a TaMo2(110) slab in P4/mmm (film 9.0 angstroms in thickness) was studied in r²SCAN, where its γ_surf equals 3.0 J m⁻². Within HSE, a BaHfP2(11-20) slab in R-3m (film 7.8 angstroms in thickness) is found to have an E_vac − E_VBM of 3.6 eV. Within r²SCAN, CaZn2Sn2 in I4/mmm is found to have a unit cell dimension a of 4.524 Å, a c of 11.38 Å, a calculated density of 5.818 g/cc, a mean NN distance of 2.752 Å and a smallest interatomic separation of 2.367 Å. Within HSE, A15 V3Al is found to have a total magnetic moment per atom of 0.5 μB per atom. Experimentally, LuSF (R-3m) has a = 3.975, c = 24.629 Å (diffraction). Experimentally, LuSF (hexagonal β, P63/mmc) has a density of 6.73 g/cm³ (X-ray density). Within HSE, LuSF in R-3m is found to have a unit cell dimension a of 3.932 Å, a c of 24.94 Å, a calculated density of 6.745 g/cc, a mean NN distance of 2.492 Å and a smallest interatomic separation of 2.298 Å. A Hf-on-Y substitution in Y2BiO2 in I4/mmm (10% Hf doping) was studied in r2SCAN+SOC, where its density of states within about 0.4 eV of the Fermi energy equals 0.123 states/eV per atom. GaAl5P3As3 in Pmm2 was studied in GGA-PBEsol, where its unit cell dimension a equals 3.941 Å, its lattice constant b equals 3.941 Å and its c equals 16.70 Å. Within HSE, a neutral Al vacancy (site 5 of 5) in ordered AlAs0.8Sb0.2 in Cm (50 atoms/cell) (remark: doubtful) is found to have a computed largest eigenvalue gap in the neighborhood of the Fermi level of 1.074 eV, a total spin magnetic moment of the cell of 0.500 μB and a highest spin magnetic moment among all atomic sites of 0.297 μB. A neutral Se vacancy in Y8PtSe3S4 in R-3m (32 atoms/cell) was studied in LDA, where its density of states within about 0.4 eV of the Fermi energy equals 0.508 states/eV per atom. Within r2SCAN+D3(BJ), W2ReS3Se3 in Cm is found to have a computed band gap Eg of 0.0 eV. Within PET-MAD-S 1.6+D3(BJ) (machine-learned potential), Cd substituting for Zn in Mg2ZnO3 in P4/mmm (1 in 8) is found to have a substitutional energy of 1.4 eV. Sc4BiSbS2 in C2/c was studied in vdW-DF3-opt2, where its computed band gap Eg equals 0.0 eV.